Calculated properties

* La2MoO6 in C2/c, No. 15, non-spin-polarized: DFT-r2SCAN computed energy gap 2.8 eV [measured: La2MoO6 (I-42m): band gap = 3.65 eV (powder, absorption edge from reflection spectrum)]
* Ba4TiIr2O12 in R-3m, No. 166: PBE0 computed energy gap 2.6 eV
* C26H26O2N10S14 in P-1, No. 2: HSE06+D3 computed energy gap 1.4 eV
* Mn3Au in Fm-3m: DFT-r2SCAN computed energy gap 0.0 eV
* Zr3Mo4Se14 in P312, No. 149, start: HSE06: GW (G0W0@HSE06) computed energy gap 0.8 eV
* W2NiC2 in Pnma, No. 62: DFT-r2SCAN computed energy gap 0.0 eV
* Bi2NiO5 in P212121: r²SCAN+U+rVV10 computed energy gap 1.3 eV
* KCN in R3m: an optimally tuned hybrid computed energy gap 9.5 eV
* silicon monoselenide (SiSe) in Cmcm, No. 63: r²SCAN+rVV10 computed energy gap 0.0 eV
* Mg3Sc2N4 in Cm, No. 8, non-spin-polarized: DFT-r2SCAN computed energy gap 0.5 eV
* Cs2NiSe3 in C2/m, no spin: DFT-r2SCAN computed energy gap 0.5 eV
* WNF in Imma, No. 74, non-spin-polarized: DFT-r2SCAN computed energy gap 0.0 eV
* MnVSe3F in R-3m, No. 166: r²SCAN+rVV10 computed energy gap 0.0 eV
* HfAl3Si in I-4m2, No. 119: DFT-r2SCAN computed energy gap 0.0 eV
* SrCrTiO6 in P-1: DFT-r2SCAN computed energy gap 2.2 eV
* CrS in C2/c: DFT-HSE06 computed energy gap 2.0 eV